{"compound": "BN", "space_group": "P-6m2", "system": "-3% biaxial strain in the (0001) plane", "method": "HSE03", "calculated smallest direct gap [eV]": 5.831, "measured": "BN (hexagonal layered, P63/mmc): smallest direct gap = 6.36 eV (film, 300 K, photocurrent excitation spectroscopy)"}
{"compound": "wurtzite BP", "space_group": "P6₃mc", "system": "-3.6% biaxial strain in the (11-20) plane", "method": "hybrid DFT (HSE06)", "remark": "doubtful: the step to a band edge, which was taken from another method's bands, may not hold here", "calculated smallest direct gap [eV]": 3.057, "measured": "BP (F-43m): smallest direct gap = 4.25 eV (film, photo- and electroreflectance)"}
{"compound": "TlKO₂", "space_group": "R-3m", "method": "DFT (r2SCAN)", "calculated smallest direct gap [eV]": 1.463}
{"compound": "AuK₂P", "space_group": "Cmcm", "method": "PBEsol0", "calculated smallest direct gap [eV]": 1.974}